First-principles data

Formula  Symmetry  Functional  Volume [Å³ per atom]  experiment
InGaBAs3  P3m1  PET-MAD-S 1.6 (machine-learned potential)  21.4  -
K2 Pb7  P-3m1, trigonal  DFT-r2SCAN  35.0  -
α-V2O5  Pmmn, orthorhombic  PET-OMat-S+D3(BJ) (machine-learned potential)  13.0  volume = 12.65 Å³/atom (diffraction)
Bi1 Sb1 Se1 Te2  R3m, rhombohedral  PET-OMat-S+D3(BJ) (machine-learned potential)  30.6  -
Al4 Eu1  I4/mmm, tetragonal  DFT-PBE  21.1  -
tetragonal AgInSe2  -  DFT-PBE  29.0  volume = 27.27 Å³/atom (diffraction)
Hf3Ge2  P4/mbm  MACE-MPA-0 (machine-learned potential)  18.7  -
N2 Ti1 W1  P-3m1, trigonal  SevenNet-l3i5 (machine-learned potential)  10.1  -